First-principles data

Crystal & Symmetry & Case & Theory & Remark & Result & expt. \\
\hline
NbWSe$_{4}$ & P$\bar{6}$m2 & neutral tungsten vacancy defect (v$_{W}$), 24-atom host supercell & r2SCAN+rVV10 & - & N(E) within ~0.4 eV of E$_{F}$ 0.672 states/eV per atom & - \\
ordered Ge$_{0.375}$Si$_{0.625}$ & P3m1 & neutral germanium vacancy defect (v$_{Ge}$) (site 3 of 3), 32-atom host supercell & PBEsol & - & average outward displacement of the defect's nearest neighbors -0.136 Å; maximum host-atom displacement 0.424 Å & - \\
(0001)-oriented Sc$_{3}$Al surface & P6$_{3}$/mmc & film thickness 9.9 Å & SevenNet-0 (machine-learned potential) & - & surface energy γ 1.11 J/m2 & - \\
(010)-oriented Ga$_{3}$PAs$_{2}$ surface & Imm2 & film thickness 6.0 Å & PET-OMAD-S (machine-learned potential) & - & surface energy γ 0.69 J/m2 & - \\
(11$\bar{2}$0)-oriented Zr$_{2}$CSe surface & R$\bar{3}$m & film thickness 3.5 Å & PBEsol & - & mean nearest-neighbour distance 2.245 Å; film thickness (nucleus to nucleus) 2.851 Å; minimum interatomic distance 2.106 Å & - \\
(11$\bar{2}$0)-oriented BAlAsSb surface & R3m & film thickness 3.9 Å & r²SCAN & - & ionization potential (IP) 5.51 eV & - \\
(001)-oriented Au$_{2}$Cu$_{3}$ surface & C2/m & film thickness 16.7 Å & PBEsol & - & mean nearest-neighbour distance 2.565 Å; film thickness (nucleus to nucleus) 14.92 Å; minimum interatomic distance 2.492 Å & - \\
Sn2GeSi5C4 & Pm & - & rSCAN & doubtful: it includes the strain energy of another functional's geometry & ΔE$_{f}$ 0.66 eV atom⁻¹ & - \\
ordered Bi$_{2}$Se$_{0.5}$S$_{0.5}$ & P$\bar{3}$m1 & neutral sulfur vacancy defect (v$_{S}$), 36-atom host supercell & PBE+D3(BJ) & - & N(E) within ~0.4 eV of E$_{F}$ 0.342 states/eV per atom & - \\
ordered InSe$_{0.5}$S$_{0.5}$ & P$\bar{6}$m2 & bismuth replacing selenium (Bi$_{Se}$), site fraction 1/8 & PBE+D3(BJ) & - & a-axis length 3.935 Å; lattice constant c 16.82 Å; ⟨d$_{NN}$⟩ (dopant site, 3-fold coordination) 2.920 Å; relative change in volume per atom 1.519 % & - \\
HfTe$_{5}$ & Cmcm & - & PBE+D3(BJ) & - & volume 31.7 Å^3/atom & volume 32.95 Å³/atom (diffraction) \\
α-AlF$_{3}$ & - & gallium replacing aluminum (Ga$_{Al}$), site fraction 1/8 & MACE-MPA-0 (machine-learned potential) & - & substitution energy E$_{sub}$ 3.75 eV & - \\
(11$\bar{2}$0)-oriented Sn$_{2}$PbSi surface & R3m & film thickness 4.5 Å & PBE+SOC & - & work function Φ 4.02 eV & - \\
(001)-oriented alpha-cristobalite GeO$_{2}$ surface & P4$_{1}$2$_{1}$2 & film thickness 9.1 Å & PBEsol & - & computed bandgap 2.06 eV & bulk GeO2 (amorphous): optical gap 5.6 eV (absorption edge, fused glass) \\
Mg$_{2}$ZnSTe$_{2}$ & P3m1 & neutral oxygen interstitial (O$_{i}$), 24-atom host supercell & PBE+D3(BJ) & doubtful: a reported test of magnetic order or of stability may not show what is said of it & computed largest energy gap near the Fermi level 1.371 eV; computed highest occupied to lowest unoccupied eigenvalue gap 1.371 eV & - \\
MoSeTe & Pmn2$_{1}$ & isolated sheet, 2-layer-thick film & HSEsol & doubtful & ionization potential (IP) 5.29 eV & - \\